Formula  Space group  Case  Theory  Result
Al4Ge9SiO26  P-1, no. 2  -  r²SCAN+rVV10  density 5.61 g/cm³; energy above competing phases 41 meV/atom; cohesive energy 5.58 eV/atom
V2Zr18O41  P-1, no. 2  -  r²SCAN+U  volume 12 Å³/atom
Nd14O20Se  P-3  -  r²SCAN+U  formation energy -3.6 eV/atom
AlSrLiF6  P-31c, no. 163  ion: Mn2+, site: Sr  a hybrid's calculation of manganese's light (HSE06 ΔSCF on r²SCAN+U's structure, scaled to measurement)  energy of Mn²⁺'s emission 2.5 eV
SrZr4Al2C3  P-3m1  -  r²SCAN  density 5.07 g/cm³; cohesive energy 6.07 eV/atom; states at Fermi level 0.496 per eV per atom
TiCuLaBaO6  Pma2, no. 28  -  r²SCAN+U  formation energy -2.9 eV/atom
HgAl2S4  P-42c  (102) surface, slab: large  the study of adsorption in HSE06 (starting from r²SCAN+rVV10's structures)  adsorption energy of CO by HSE06 -0.66 eV
K3Na2In4I9  I4/mmm  In vacancy  r²SCAN+rVV10, against HSE06's band edges  defect's acceptor level, above the valence-band top 0.36 eV; defect's deepest level, from the nearer band edge 0.36 eV
MgGaS2Cl  P-3m1  -  r²SCAN+rVV10  shear modulus 20 GPa; Young's modulus 51 GPa
Nb3BaTe3  P21/m, no. 11  -  r²SCAN+rVV10  calculated band gap 0.0 eV
Os5W2SiB2  P4/mbm, no. 127  -  r²SCAN  net magnetic moment 0.0 μB/atom
GaYCaGeO6  Pm, no. 6  (001)-oriented surface  r²SCAN  surface energy 1.4 J/m2
Tc3C2  Cmcm, no. 63  -  r²SCAN  bulk modulus 288 GPa
Ni2Ce7O16  Cmmm, no. 65  -  r²SCAN+U  volume 13 Å³/atom
Ta3Lu2Ba6TlO18  C2/m, no. 12  (001)-oriented surface  r²SCAN  surface energy 1.1 J/m2
Ba9Nb7F53  P1  -  r²SCAN  calculated band gap 4.4 eV
ZnSe2  P42/m, no. 84  -  HSE  calculated least direct gap 2.31 eV
Te7O6F30  P-1, no. 2  (01-1)-oriented surface  r²SCAN+rVV10  surface energy 0.1 J/m2
Tb2Ge2O7  P1  -  r²SCAN+rVV10  formation energy -2.9 eV/atom
InKO2  R-3m, no. 166  -  r²SCAN  bulk modulus 101 GPa
VRb3O4  Pnma, no. 62  -  r²SCAN  hole self-trapping energy 0.63 eV; depth of the self-trapped hole's level 1.46 eV
Mo2HfO6  P21/c, no. 14  -  r²SCAN  density 7.49 g/cm³; energy above competing phases 33 meV/atom; cohesive energy 6.49 eV/atom; states at Fermi level 0.14 per eV per atom
AgIrNd2  P21/m, no. 11  -  r²SCAN  formation energy -0.6 eV/atom
Na4Sb2O5  P1  -  r²SCAN  bulk modulus 31 GPa